First-principles data

Within DD-RSH-CAM with spin-orbit coupling, V$_{2}$Ba$_{2}$O$_{7}$ (#2) is found to have a calculated band gap of 7.21 eV. Experimentally, it has a band gap of 3.09 eV (powder, UV-visible absorption edge).
AgCsTe (#51) (start: r²SCAN) was studied in GW (G₀W₀@r²SCAN), where its calculated band gap equals 2.95 eV.